vdW-DF3-opt1 gives PdSe (space group P42/mmc) a V/N of 21.7 Å³ per atom. In the lab, PdSe (P42/mbc) shows a volume of 19.50 Å³/atom (153 K, diffraction).

r2SCAN+rVV10 predicts that rhombohedral tungsten disulphide (ε_[1-100] = +1.2%, uniaxial) has a V/N of 18.2 Å³ per atom. In experiments on unstrained WS2 (R3m), the volume is 17.74 Å³/atom (diffraction).

BLYP predicts that Na3HgF6 (space group No. 146) (external pressure of 4 GPa) has a V/N of 14.0 Å³ per atom.

PBEsol+U gives cubic BaFeO3 (space group Pm-3m) a V/N of 12.2 Å³ per atom. In experiments on BaFeO3 (R3m), the volume is 13.08 Å³/atom (293 K, diffraction).

LDA predicts that In3GaTe2SeS (space group No. 8) has a V/N of 30.1 Å³ per atom.

r2SCAN+SOC gives TaV2 (space group Cmcm) a V/N of 14.9 Å³ per atom. In experiments on TaV2 (Fd-3m), the volume is 15.29 Å³/atom (diffraction).

GGA-PBEsol gives Li4BaSb2 (space group No. 166) a V/N of 24.0 Å³ per atom.

SevenNet-0 (machine-learned potential) predicts that CaGaAlSe2S2 (space group No. 4) ((010) plane strained biaxially by +1.6%) has a V/N of 25.8 Å³ per atom.

r²SCAN gives Cd2Hg2ZnTe5 (space group No. 44) a V/N of 33.9 Å³ per atom.

LAK predicts that CaCuTeF (space group No. 129) ((001) plane strained biaxially by -1.5%) has a V/N of 19.2 Å³ per atom.

PET-OMAD-S+D3(BJ) (machine-learned potential) gives titanium(IV) chloride (space group No. 121) a V/N of 27.0 Å³ per atom. In the lab, TiCl4 (P21/c) shows a volume of 29.62 Å³/atom (150 K, diffraction).

r²SCAN predicts that Ba2CuO2F (space group No. 166) ((0001) plane strained biaxially by +1%) has a V/N of 21.6 Å³ per atom.

HSE06 predicts that In6N2P2SbAs (space group No. 1) has a V/N of 23.4 Å³ per atom.

GGA-PBEsol predicts that Li2In (space group No. 139) has a V/N of 17.8 Å³ per atom.

PET-OMAD-S (machine-learned potential) gives Nb8Ni3Ru (space group No. 12) ((001) plane strained biaxially by -2%) a V/N of 15.2 Å³ per atom.

SCAN+rVV10 predicts that zinc-blende gallium(III) nitride (space group No. 216) has a V/N of 11.3 Å³ per atom. Experimentally, GaN (P63mc) has a volume of 11.52 Å³/atom (diffraction).

HSE06 predicts that Zn4RhNi (space group No. 139) has a V/N of 16.0 Å³ per atom.

HISS gives Hf4AuSiC2 (space group No. 187) a V/N of 15.9 Å³ per atom.

r²SCAN predicts that WMo2Cr (space group No. 216) ((001) plane strained biaxially by -1.5%) has a V/N of 14.4 Å³ per atom.

r²SCAN predicts that tetragonal barium molybdate has a V/N of 16.8 Å³ per atom. Experiment gives BaMoO4 (I41/a) a volume of 16.67 Å³/atom (298 K, diffraction).

optB88-vdW predicts that Sc2PbSnO6 (space group No. 146) ((0001) plane strained biaxially by +2%) has a V/N of 13.5 Å³ per atom.

PET-MAD-S 1.6 (machine-learned potential) gives CsTlZrF6 (space group No. 149) a V/N of 23.5 Å³ per atom.

GGA-PBEsol predicts that InGa3Al2N6 (space group No. 8) has a V/N of 11.7 Å³ per atom.

OFR2 gives BaCO3 (space group R3m) (-0.5% biaxial strain in the (0001) plane) a V/N of 14.5 Å³ per atom. When unstrained BaCO3 (Pnma) is measured, the volume is 15.23 Å³/atom (diffraction).